HSEsol predicts that the neutral silicon vacancy (next to 1 Ge and 3 Si) in GeSi2 (P-3m1, no. 164) (24-atom cell) (remark: doubtful) has a net spin magnetization integrated over the cell of 0.500 μB and a largest local magnetic moment (spin contribution) of 0.128 μB.
rVV10 predicts that WCoIr (Imma, no. 74) (remark: doubtful: the result may owe much to the strain of another method's geometry) has a magnetization M of 0.31 μB per atom.
PBE predicts that Zr2TiGeO8 (Pmmm, no. 47) has a ρ_calc of 5.104 g/cm³, a ⟨dNN⟩ of 1.986 Å, a lattice parameter along the a axis of 3.112 Å, a cell length b of 6.656 Å, a length of lattice vector c of 6.768 Å and an average distance between Zr and its 6 nearest neighbours of 2.098 Å.
PBE0 gives a neutral sulfur-on-selenium antisite defect (site 3 of 4) in WMoS2Se2 (P3m1, no. 156) (36-atom cell) a computed largest gap near EF of 1.570 eV and a computed gap between the highest occupied and lowest unoccupied levels of 1.570 eV. Measurements on WMoS2Se2 (alloy, P63/mmc) find an optical gap of 1.74 eV (nanostructure, UV-Vis absorbance).
revPBE+D3(BJ) gives a (110) slab of KNaGeF6 (F-43m, no. 216) (5.9 Å film) a computed band gap of 5.51 eV.
BLYP gives silver substituting for magnesium (site 1 of 3) in Mg7Ti (P-6m2, no. 187) (1 in 21) (remark: doubtful: it includes the strain energy of another functional's geometry) an energy of substitution of -0.40 eV.
PBE+D3(BJ) predicts that a sheet of WSeTe (P63mc) (3 layers) has a computed min. direct gap of 0.419 eV.
r2SCAN+D3(BJ) gives a two-dimensional crystal of ZrTiSe3Te (Pm, no. 6) (2 layers) a cleaving energy of 0.39 J/m^2.
r2SCAN gives a neutral nitrogen-on-carbon antisite defect in Na5C3N6 (Im-3m, no. 229) (28-atom cell, from the pure elements) (remark: doubtful: it includes the strain energy of another functional's geometry) a ΔEf of -0.29 eV.
LDA gives the neutral tin self-interstitial in ordered Sn0.125Si0.375Ge0.5 (P3m1, no. 156) (32-atom cell, from the pure elements) a ΔEf of 1.65 eV.
PBEsol gives a (100) slab of HfZrN (Cmmm, no. 65) (3.7 Å film) an electronic DOS in a window of about ±0.2 eV centered on the Fermi energy of 0.779 states/eV per atom.
HSE06 predicts that disilicon dinitride oxide (Cmc2_1, no. 36) has a computed band gap of 6.39 eV.
revTPSS gives Al2In2PAs2Sb (Pmm2, no. 25) a formation energy from the elements of -0.23 eV per atom.
PET-OMat-S (machine-learned potential) gives Be2CdZnTe4 (Cm, no. 8) a V/N of 27.4 Å³ per atom.
PBE predicts that the neutral lithium self-interstitial in body-centered cubic lithium metal (54-atom cell) has an electronic DOS in a window of about ±0.4 eV centered on the Fermi energy of 0.475 states/eV per atom.
PBEsol gives SrAg2 (Imma, no. 74) an electronic DOS in a window of about ±0.4 eV centered on the Fermi energy of 0.397 states/eV per atom.